compound, space group, case, functional, remark, result, experimental value
cubic ScN, -, +2.4% uniaxial deformation along [110], SCAN, -, volume per atom 12 Å³/atom, unstrained ScN (Fm-3m): volume = 10.94 Å³/atom (diffraction)
orthorhombic ordered RbTa0.5Nb0.5O3, Pmm2, -, CHGNet 0.3.0 (machine-learned potential), -, volume per atom 14 Å³/atom, -
pyrite-type IrTe2, -, -, r2SCAN, -, D(E) averaged from about 0.4 eV below to about 0.4 eV above EF 0.654 states/eV per atom, -
trigonal ordered BeZnSe0.5S0.5Te, P3m1, -, optB88-vdW+U, -, volume per atom 22 Å³/atom, -
SnSiSe4, Fmm2, -, PBE, doubtful, hole effective mass mh* harmonically averaged over directions 0.644 mₑ, -
Sn3SiO8, R-3, "+3% uniaxial strain along [11-20], other dimensions held", mBJ, -, electron effective mass 0.24 mₑ, -
tetragonal Ca4NSbBr2, I-4m2, under 1 GPa pressure, revPBE+D3(BJ), -, volume per atom 25 Å³/atom, -
cubic SnMgK2O4, F-43m, -, mBJ, doubtful, hole effective mass mh* harmonically averaged over directions 3.362 mₑ, -